Computed values

crystal	symmetry	case	method	remark	result	expt.
Ga8P5As3	#6	-	SevenNet-l3i5 (machine-learned potential)	-	formation energy -0.38 eV per atom	-
epsilon-iron monosilicide	#198	under biaxial strain of +1.6% in the (001) plane	PBEsol	without LO-TO splitting	highest zone-center phonon 472 cm⁻¹	unstrained FeSi (cubic B20, P213): highest zone-centre phonon 454 cm⁻¹ (single crystal, 4 K, far-infrared reflectivity)
PtHfSe4	#12	under biaxial strain of -0.5% in the (100) plane	r²SCAN+D3(BJ)	-	volume 23.5 Å³ per atom	-
yttrium tantalate	#115	-	PBEsol	without LO-TO splitting	highest zone-center phonon 664 cm⁻¹	YTaO4 (C2/c): highest zone-centre phonon 825 cm⁻¹ (powder, Raman at room temperature)
GaAlAsSb	P3m1	-	SevenNet-l3i5 (machine-learned potential)	-	bulk modulus 54 GPa	-
BiSbTe3	#160	+2.25% axial strain in the [1-100] direction	PBEsol+D3(BJ)	-	energy relative to the unstrained cell 2.732 meV/atom; uniaxial stress, positive in tension 1.144 GPa	-
α-cristobalite silica	-	-	PBE0@PBE	-	calculated smallest direct gap 8.172 eV	SiO2 (P42/mnm): optical gap 8.75 eV (single crystal, 290 K, optical absorption threshold)
HgNa2O2	#139	sheared by +2.4% between the [100] and [001] axes	LDA	-	energy relative to the unstrained cell 0.179 meV/atom; shear stress 0.256 GPa	-